LuCr4Mn3O12 (Im-3) by PBE+U → atomic volume 10.4 Å³ per atom
CuK2Sb (Cmcm, No. 63), ε_biax = -2% in the (001) plane by r2SCAN → atomic volume 31.8 Å³ per atom
InNaSe (P4/mmm, No. 123) by PBE → formation energy from the elements -0.47 eV/atom
NbO4V (Pbcn, No. 60) by SCAN (remark: doubtful: it includes the strain energy of another functional's geometry) → formation energy from the elements -2.89 eV/atom
zinc blende silicon carbide by PBE → total energy with respect to the P63mc structure (form 1) 0.56 meV/atom
CdO2Sn (P4mm, No. 99) by PBE+D3(BJ) → calculated smallest direct gap 1.120 eV
PbSTe5Zn5 (P3m1, No. 156) by r2SCAN → hole effective mass (harmonic mean over directions) 0.347 m_e
ordered Zr0.5Ti0.5O2 (C2/m, No. 12) by PBEsol → formation energy from the elements -3.26 eV/atom [measured: ZrTiO4 (alloy, Pbcn): formation enthalpy = -2024 kJ/mol (298.15 K, oxide-melt solution calorimetry)]
PbSnBr4 (R-3m) by r2SCAN+rVV10 → VRH shear modulus G 6.84 GPa, aggregate Young's modulus Y (VRH) 18.05 GPa, stiffness matrix element C11 30.92 GPa, stiffness matrix element C12 13.53 GPa, stiffness matrix element C13 11.75 GPa
Sb2Se3 (Pnma), -1% uniaxial strain along [001] by PBE+D3(BJ) → longest Se–neighbour distance in the first coordination sphere 2.788 Å, mean transverse strain ε_trans 0.317 %
Ag2BaGeS4 (I-42m, No. 121), ε_biax = +2% in the (001) plane by PBEsol → E_strain 5.238 meV/atom, average of the two in-plane principal stresses (tension taken as positive) 1.907 GPa
NbReS4, free-standing 2D crystal, strained +1.2% along both in-plane axes by SevenNet-0 (machine-learned potential) (remark: without LO-TO splitting) → top zone-centre optical mode 382 cm⁻¹
Cs2PbF6 (Fm-3m) by PBE+D3 → formation energy from the elements -2.59 eV/atom
ordered GeHf0.5Ti0.5O3 (I4mm, No. 107) by PBEsol → lowest zone-centre optic mode frequency (negative when imaginary) -187.8 cm⁻¹
Fe5Sn4Ti18 (Pm, No. 6) by PBE → formation energy from the elements -0.27 eV/atom
β-tellurium trioxide, (0001)-plane biaxial strain: -4.5%, cell clamped out of plane by PBEsol → E_strain 33.32 meV/atom, average of the two in-plane principal stresses (tension taken as positive) -10.98 GPa